C6H11NO5 in P1, no. 1 by r2SCAN+D3(BJ) → mean atomic volume 7.9 Å³/atom; vs measured: volume 8.15 Å³/atom (150 K, diffraction)